DFT results

- NiGa [Cmcm], fixed NbGa cell: HISS theoretical bandgap 0.00 eV
- Si [Ia-3], +2.4% uniaxial strain along [111]: DFT-r2SCAN V/N 18.6 A^3/atom; vs experiment: unstrained Si (Ia-3): volume = 18.26 Å³/atom (diffraction)
- GaAl₃BP₅ [R3m], (0001) biaxial strain, ε_∥ = +2%, ε_⊥ = 0: DFT-r2SCAN (remark: without LO-TO splitting) top zone-centre optical mode 716 cm⁻¹
- Sn₃S₅Te [P31m]: DFT (LDA) (remark: doubtful) hole effective mass m_h* harmonically averaged over directions 0.716 m_e
- Kr [P6₃/mmc], external pressure of 2 GPa: HSE06+D3 (remark: without LO-TO splitting) top zone-centre optical mode 84 cm⁻¹
- BaSrZnAs2 [Cmc21]: PET-OMat-S (machine-learned potential) lowest Γ-point phonon frequency excluding acoustic modes (imaginary reported as negative) 55.78 cm⁻¹, average lattice thermal conductivity at 300 K 1.124 W m-1 K-1, average lattice thermal conductivity of the isotopically pure crystal at 300 K 1.126 W m-1 K-1
- W₂GeP [P4mm]: DFT-PBEsol stiffness matrix element C13 145.4 GPa, stiffness matrix element C33 365.7 GPa, stiffness matrix element C44 167.1 GPa, Voigt-Reuss-Hill Poisson ratio ν_VRH 0.227, polycrystalline longitudinal sound velocity 5.676 km/s, v_t (polycrystal) 3.373 km/s
- Si2GeSn [R3m]: DFT-r2SCAN V/N 24.1 A^3/atom